{"compound": "RhGe", "space_group": "Pnma", "measured": "volume = 15.01 Å³/atom (diffraction)", "method": "LDA", "volume per atom [A^3/atom]": 14.5}
{"compound": "TiAu2", "space_group": "I4/mmm", "measured": "volume = 16.74 Å³/atom (diffraction)", "method": "r2SCAN+D4", "volume per atom [A^3/atom]": 16.7}
{"compound": "BaHgS2", "space_group": "Pmc21, orthorhombic", "measured": "volume = 27.86 Å³/atom (296 K, diffraction)", "method": "r2SCAN+rVV10", "volume per atom [A^3/atom]": 27.8}
{"compound": "beta-Ba2TiO4", "measured": "volume = 17.61 Å³/atom (diffraction)", "method": "PET-OMat (a learned potential that was trained on PBE), at its own relaxed structure and not DFT's", "volume per atom [A^3/atom]": 18.5}
{"compound": "In6S7", "space_group": "P21/m, monoclinic", "measured": "volume = 22.86 Å³/atom (diffraction)", "method": "r2SCAN+D3", "volume per atom [A^3/atom]": 22.9}
{"compound": "A7 Sb", "measured": "volume = 30.20 Å³/atom (diffraction)", "method": "SCAN", "volume per atom [A^3/atom]": 29.6}
{"compound": "Pb4(BO3)2(SO4)", "space_group": "P21/c, monoclinic", "measured": "volume = 14.55 Å³/atom (294 K, diffraction)", "method": "PBE0", "volume per atom [A^3/atom]": 15.1}
{"compound": "cubic perovskite CaTiO3", "measured": "CaTiO3 (Pnma): volume = 11.18 Å³/atom (298 K, diffraction)", "method": "AM05", "volume per atom [A^3/atom]": 11.4}
{"compound": "C15 HfV2", "measured": "volume = 16.80 Å³/atom (diffraction)", "method": "vdW-DF-cx", "volume per atom [A^3/atom]": 15.7}
{"compound": "KH3Se2O6", "space_group": "Pbcn, orthorhombic", "method": "RPBE", "volume per atom [A^3/atom]": 17.5}
{"compound": "K3YF6", "space_group": "P21/c, monoclinic", "method": "PBE", "volume per atom [A^3/atom]": 19.5}
{"compound": "A15 V3Ir", "space_group": "Pm-3n", "measured": "volume = 13.70 Å³/atom (diffraction)", "method": "MACE-MPA-0 (a learned potential that was trained on PBE), at its own relaxed structure and not DFT's", "volume per atom [A^3/atom]": 13.4}